{"compound": "Li3ClI2", "space_group": "Imm2", "system": "-0.75% biaxial strain in the (001) plane", "method": "r2SCAN", "lowest optical phonon at the zone centre (negative if imaginary) [cm⁻¹]": 44.62, "mean electronic relative permittivity": 2.905, "long-wavelength refractive index (mean over directions)": 1.704}
{"compound": "Y2CoRu3P4", "space_group": "C222", "method": "vdW-DF3-opt2", "density of states within about 0.2 eV of the Fermi level [states/eV per atom]": 0.526}
{"compound": "Zr5Ru3", "space_group": "P4/mmm", "system": "-2.25% uniaxial strain along [110]", "method": "WC", "density of states within about 0.2 eV of the Fermi level [states/eV per atom]": 0.716}
{"compound": "Mg2La2Li2Si3Ge", "space_group": "C2", "method": "HISS", "density of states within about 0.2 eV of the Fermi level [states/eV per atom]": 0.320}
{"compound": "InGaAl4P6", "space_group": "P3m1", "method": "r2SCAN", "calculated smallest direct gap [eV]": 1.884}
{"compound": "Ti2Ni", "space_group": "I4/mmm", "system": "-1.2% biaxial strain in the (001) plane", "method": "HISS", "volume [Å³/atom]": 14, "measured": "unstrained Ti2Ni (Fd-3m): volume 15.11 Å³/atom (diffraction)"}
{"compound": "BaAlGaSe4", "space_group": "Ama2", "system": "-1.5% uniaxial strain along [001]", "method": "DD-RSH-CAM", "calculated smallest direct gap [eV]": 4.104}
{"compound": "HfZrSn2S8", "space_group": "I-4m2", "method": "rev-vdW-DF2", "mean electron mass [m_e]": 0.15}